Calculated properties

At the HISS level, a (100) thin film of Ni4Ir (~8 Å thick ({310} of the parent cubic lattice), outermost Ni replaced by Fe) shows a net magnetic moment μ of 1.25 μB per atom.
According to r²SCAN, the (110) surface of neptunium monotelluride [Fm-3m] (thickness t = 8.6 Å) has a calculated E_g of 0.00 eV.
According to PBEsol, SnGa3Pd2Sc6 [I4mm] has a calculated E_g of 0.00 eV.
At the r²SCAN+D3(BJ) level, the I_Te defect in tetradymite (Bi2Te2S) (on 1 of 14 sublattice sites) shows a calculated largest energy gap near the Fermi level of 0.554 eV and a calculated electronic gap between occupied and empty levels of 0.000 eV. In the lab, undoped Bi2Te2S (R-3m) shows a band gap of 0.22 eV (polycrystal, from the Seebeck coefficient against temperature).
At the SevenNet-0 (machine-learned potential) level, the Ge_Al defect (site 2 of 3) in Al3In5As8 [Cm] (on 1 of 6 sublattice sites) shows a substitution energy of 1.07 eV.
At the HSE06 level, the B_C defect in CoHgC4N4Se4 [I-4] (25% B doping) (remark: doubtful: it relaxed to a cell whose proportions differ from the given one's by over 8%) shows a calculated largest energy gap near the Fermi level of 1.859 eV, a calculated electronic gap between occupied and empty levels of 1.102 eV, a total spin magnetic moment of the cell of 4 μB and a largest single-site spin moment (m_max) of 2.668 μB.
At the vdW-DF-C09 level, a neutral Pt-on-Hf antisite in Mg2HfPt3 [P-3m1] (36-atom cell, from the pure elements) (remark: doubtful: it includes the strain energy of another functional's geometry) shows an E_f of 2.01 eV.
At the PET-OMat-S (machine-learned potential) level, HgZn3Cd2S5Te [P1] shows an incompressibility of 55 GPa.
According to PET-OMAD-S (machine-learned potential), the (001) surface of Hf2VC3 [I4/mmm] (13.3 Å film) has a surface formation energy of 1.67 J/m².
At the SCAN level, Co substituting for Ga (4-fold site) in Ca2Ga2O5 [Ima2] (25% Co) shows a total spin magnetic moment of the cell of 4 μB and a largest single-site spin moment (m_max) of 2.934 μB.
At the HSE06 level, the (110) surface of InGeI3 [Cmcm] (thickness t = 12.4 Å) (remark: doubtful: the cells may differ in a second way, such as a distortion that only some of them made, so their differences needn't come from the stated change) shows an EA of 3.60 eV.
According to AM05, the neutral Vac_Cu defect (site 2 of 3) in Cu4Te2S [P2_1/m] (28-atom cell, μ_i = μ_i(pure element)) (remark: doubtful: it includes the strain energy of another functional's geometry) has an E_f of 0.58 eV.
According to HSE06, Zn4Pd4Ba3 [I-42m] has a density of electronic states g(E) within roughly 0.4 eV on either side of the Fermi level of 0.479 states/eV per atom.
At the TM level, the neutral Vac_U defect in AuCu3-type Pb3U [Pm-3m] (supercell of 32 atoms, under uranium-rich conditions) (remark: not the ground state; doubtful: it includes the strain energy of another functional's geometry) shows an E_f of -0.25 eV.
At the r²SCAN+rVV10 level, cubic germanium selenide shows a polycrystalline shear modulus in the Voigt-Reuss-Hill approximation of 51.30 GPa, a polycrystalline Young's modulus (Hill) of 122.7 GPa, an elastic stiffness constant C11 of 188.8 GPa, an elastic stiffness constant C12 of 6.48 GPa, an elastic stiffness constant C44 of 34.20 GPa and a Poisson's ratio from the Hill-averaged bulk and shear moduli of 0.196.
According to PBEsol, the Sb_Si defect in zinc metasilicate [Ibam] (on 1 of 8 sublattice sites) has a substitution energy of 5.99 eV.
At the r²SCAN+SOC level, the neutral C_i defect in Nb10Si6C [P-31m] (34-atom cell, μ_i = μ_i(pure element)) shows an E_f of -0.43 eV.
At the HSE06 level, YAgZrS4 [Imma] shows a calculated E_g of 1.52 eV.
At the PBEsol level, the Au_Ag defect (next to 4 Ag, 5 Co and 3 Cu) in Cu3Ag2Co2 [Cm] (on 1 of 10 sublattice sites) shows a density of electronic states g(E) within roughly 0.4 eV on either side of the Fermi level of 0.736 states/eV per atom, a spin polarization near the Fermi level of -57.08 %, a total spin magnetic moment of the cell of 15.83 μB and a largest single-site spin moment (m_max) of 1.660 μB.
According to PBEsol, the (11-20) surface of SnGaTi4 [P-6m2] (thickness t = 9.2 Å) has a surface formation energy of 1.70 J/m².
At the LDA level, the In_Ge defect (next to 4 Sn) in Sn5Ge7 [P3] (on 1 of 21 sublattice sites) (remark: doubtful: it includes the strain energy of another functional's geometry) shows a substitution energy of 0.49 eV.
According to PET-OMat-S (machine-learned potential), Ga4Al2PSb4As [P1] has an incompressibility of 51 GPa.
At the MS0 level, the (010) surface of Zr2PtGe [P21/m] (3.9 Å film) (remark: doubtful: it includes the strain energy of another functional's geometry) shows a surface formation energy of 1.93 J/m².
According to PBEsol, the (110) surface of SrHN [I4mm] (thickness t = 13.2 Å) has an EA of 1.28 eV.
At the HSE06 level, the (100) surface of Al2AuPtLa [P4/nmm] (thickness t = 4.4 Å) shows a calculated E_g of 0.00 eV.
According to HSE06, AlGaCu4TiSc [P4/mmm] has a density of electronic states g(E) within roughly 0.4 eV on either side of the Fermi level of 0.232 states/eV per atom.
According to r²SCAN+SOC, Ta3WN4 [C2] has a density of electronic states g(E) within roughly 0.4 eV on either side of the Fermi level of 0.315 states/eV per atom and a mixing energy relative to WN and TaN in the I41md structure of 2.828 meV per atom.
According to r²SCAN, MoNb4CN4 [P3m1] has an a-axis length of 2.946 angstrom and a lattice constant c of 14.34 angstrom.
At the r²SCAN+rVV10 level, the (10-11) surface of Al2Pd4Mg3 [P-3m1] (thickness t = 10.3 Å) shows a calculated E_g of 0.00 eV.
At the LDA level, a (100) film of ScZrIn (about 8 Å thick, with Pb for the outermost In) shows an E_vac − E_F of 3.49 eV.
At the r²SCAN level, TiHfN2 [I4_1/amd] shows an a-axis length of 4.399 angstrom, a lattice constant c of 8.786 angstrom, a mass density of 9.936 g/cc, a mean nearest-neighbour (NN) spacing of 2.191 angstrom and a shortest nearest-neighbor distance of 2.189 angstrom.
At the r²SCAN level, NbHf6C7 [R-3m] shows an a-axis length of 3.264 angstrom and a lattice constant c of 55.98 angstrom.